At the DFT-LDA level, V2MoO6 in P-31m shows a near-Fermi-level density of states (DOS, window half-width ≈ 0.2 eV) of 0.663 states/eV per atom, a spin polarisation near the Fermi level of 5.58 % and a largest local spin magnetic moment μ_spin of 1.150 μ_B.
At the HSE06 hybrid DFT level, tetragonal zircon BiVO4 in I41/amd (+2.25% uniaxial strain along [001], other dimensions held) shows a computed smallest valence-to-conduction band gap at the same k-point of 3.924 eV, an elastic strain energy of 6.215 meV per atom and a longitudinal stress in uniaxial tension (+) or compression (−) of 6.012 GPa.
At the BLYP level, orthorhombic Ba2 Lu2 S5 in Ima2 shows an electron band mass of 0.41 mₑ.
According to r2SCAN meta-GGA, triclinic As1 Mg1 P1 Si1 in P1 (P1 atomic arrangement with 58% mixed pairs) has a heat of formation of -0.5 eV per atom.
According to r2SCAN meta-GGA, USb2 in P4/nmm has a near-Fermi-level density of states (DOS, window half-width ≈ 0.4 eV) of 1.438 states/eV per atom and a largest local spin magnetic moment μ_spin of 2.207 μ_B. In experiments on it, the ordered moment is 1.88 μB (for U).
At the vdW-DF3-opt2 level, hexagonal Fe3 Ir1 in P63/mmc (-1.5% (0001) biaxial strain) shows a near-Fermi-level density of states (DOS, window half-width ≈ 0.2 eV) of 1.195 states/eV per atom.
At the r2SCAN meta-GGA level, tetragonal Al4 Co2 Cu1 Ru1 in I4/mmm shows a heat of formation of -0.5 eV per atom.
According to HSE06 hybrid DFT, trigonal Cl6 Cs1 In1 Pb1 in P312 has a cell length a of 7.211 angstrom, a unit-cell parameter c of 7.530 angstrom, a mass density of 3.269 g/cm^3, an average nearest-neighbor distance of 2.689 angstrom, a minimum first-shell distance around Cl of 2.538 angstrom and a longest Cl–X distance (X = first-shell neighbor) of 2.538 angstrom.
At the PET-OMat-S (machine-learned potential) level, hexagonal Ga2 La1 in P6/mmm (uniaxial strain ∥ [1-100]: +2%, transverse dimensions constant) shows a lowest optical-branch frequency at the BZ center (negative for an imaginary mode) of 46.08 cm⁻¹.
According to r2SCAN meta-GGA, tetragonal Au4 Ca5 Mg1 in P4/mmm has a heat of formation of -0.7 eV per atom.
According to DFT-LDA, rhombohedral Cd1 Pb4 S4 Se1 in R3m has a computed smallest valence-to-conduction band gap at the same k-point of 0.491 eV.
At the rVV10 level, orthorhombic C4H3IN2 in Pnma shows a mass density of 2.630 g/cm^3, an average nearest-neighbor distance of 1.278 angstrom, a cell length a of 13.38 angstrom, a length of lattice vector b of 6.367 angstrom, a unit-cell parameter c of 6.106 angstrom and an average distance from the I site to its first coordination shell of 2.138 angstrom.
At the HSE06 hybrid DFT level, C12H28NiP2Se4 in P21/c (at 4.5 GPa) shows a computed VBM–CBM gap of 2.9 eV.
At the PET-OMat-S (machine-learned potential) level, orthorhombic C2 Ge5 Sn1 in Pmm2 (remark: without LO-TO splitting) shows a maximum zone-center phonon frequency (no LO-TO splitting) of 650 cm⁻¹.
At the SevenNet-l3i5 (machine-learned potential) level, tetragonal Fe4 Ga5 Ir1 in P4/mmm shows a lowest optical-branch frequency at the BZ center (negative for an imaginary mode) of 53.13 cm⁻¹.
At the DFT-LDA level, tetragonal Al3 Mo2 in I4/mmm (-1.2% (001) biaxial strain) shows a near-Fermi-level density of states (DOS, window half-width ≈ 0.2 eV) of 0.549 states/eV per atom.
At the HSE06 hybrid DFT level, Sn5S2Se2Te in R3m (+0.8% biaxial strain in the (10-10) plane) shows a computed VBM–CBM gap of 0.2 eV.
At the PET-OMat-S (machine-learned potential) level, tetragonal Ir1 Pd3 Si4 Zr2 in P-4m2 shows a bulk modulus B0 of 167 GPa.
According to PET-OMAD-S (machine-learned potential), cubic In1 Pd3 in Pm-3m (+1.2% (110) biaxial strain) has an elastic strain energy of 3.282 meV per atom and an average in-plane normal stress (+ tensile, − compressive) of 2.749 GPa.
According to MS-B86bl, hexagonal Mo1 Pt3 in P63/mmc has a near-Fermi-level density of states (DOS, window half-width ≈ 0.2 eV) of 0.675 states/eV per atom and a relative energy E_rel (reference: Pmmn structure) of 50.12 meV per atom.
At the HSE06+D3 level, tetragonal C6H8FNSe2 in P41 shows a computed VBM–CBM gap of 3.9 eV.
At the MS0 level, C6H4Br2O2Te in Pc shows a direction-averaged hole mass mh (harmonic mean) of 1.875 mₑ.
According to DFT (PBEsol), monoclinic Co1 Ni1 in C2/m has an atomic volume of 10 Å³ per atom.
According to DFT-LDA, Zr4Cr3C2N5 in R3m has a magnetic moment of 0.5 μB per atom.
According to mBEEF, AgCuHgGeSe4 in Aem2 has a near-Fermi-level density of states (DOS, window half-width ≈ 0.4 eV) of 0.266 states/eV per atom.
At the PET-MAD-S 1.6 (machine-learned potential) level, tetragonal Ag1 Se8 Y5 in I-4 shows an elastic stiffness coefficient c44 of 25.06 GPa, a νH of 0.355, an isotropic aggregate VP of 3.601 km/s, a transverse wave speed cT in a polycrystalline solid of 1.705 km/s and an elastic Debye temperature θD of 199.1 K.
At the rev-vdW-DF2 level, cubic Ga1 Li2 Rh1 in F-43m (+2.4% (001) biaxial strain) shows an atomic volume of 14 Å³ per atom. When unstrained Ga1 Li2 Rh1 (F-43m) is measured, the volume is 13.72 Å³/atom (diffraction).
At the HSE06+D3(BJ) level, monoclinic C1 Cl3 F3 Ge1 in C2/m (using the CCl3F3Si cell parameters) (remark: doubtful) shows a direction-averaged hole mass mh (harmonic mean) of 3.546 mₑ.
According to N12, monoclinic Ge3 Ta2 in C2/m has a near-Fermi-level density of states (DOS, window half-width ≈ 0.2 eV) of 0.297 states/eV per atom.
According to DFT (PBEsol), TiVGe2 in Pmm2 (-3% biaxial strain in the (100) plane) has a near-Fermi-level density of states (DOS, window half-width ≈ 0.2 eV) of 0.790 states/eV per atom, an average band velocity magnitude at EF of 3.211 10⁵ m/s, an elastic strain energy of 15.15 meV per atom and an average in-plane normal stress (+ tensile, − compressive) of -3.565 GPa.
According to DFT (PBEsol), LiMnAs in P4/nmm (-0.5% biaxial strain in the (100) plane) has a magnetic moment of 0.0 μB per atom.
According to SevenNet-0 (machine-learned potential), Pd6FeAl2 in Fmmm (remark: doubtful: it relaxed to a cell whose proportions differ from the given one's by over 8%; without LO-TO splitting) has a maximum zone-center phonon frequency (no LO-TO splitting) of 278 cm⁻¹.